Calculated properties

compound, space group, system, method, remark, result, measured
PtBi₂, P-3m1, "substitutional antimony impurity at the bismuth site, 16.7% Sb", OFR2, -, electronic density of states near the Fermi level (within about 0.4 eV) 0.556 states/eV per atom, -
Cu₃GeTe₄, I-42m, "neutral copper vacancy (site 1 of 2), 32-atom cell, from the pure elements", PBEsol, -, energy of formation 0.63 eV, -
YAB (YAl3B4O12), R32, -, r2SCAN, -, a 9.286 Å; lattice constant c 7.224 Å, "a = 9.293, c = 7.236 Å (diffraction)"
SrO₂, Immm, "(100) surface, 18.9 Å film", optB88-vdW, -, ionization potential 3.47 eV, -
SnAu₂F₈, P-1, "two-dimensional crystal, 2 layers", vdW-DF-cx, -, conduction band minimum below the vacuum level 7.33 eV, -
CaSc₂Pt₃, P4/mmm, "substitutional cobalt impurity at the platinum site (14-fold site), 1 in 12", BEEF-vdW, -, substitution energy 1.82 eV, -
Pb3SnSe2Te2, Cm, "(010) surface, 8.8 Å film", HSE06, -, theoretical Eg (direct) 1.449 eV, -
Pd₅Al₃, P6₃/mcm, -, PBEsol, "doubtful: the average over energy may be far from the value at the Fermi level itself, and can even change the other way", electronic density of states near the Fermi level (within about 0.4 eV) 0.331 states/eV per atom, -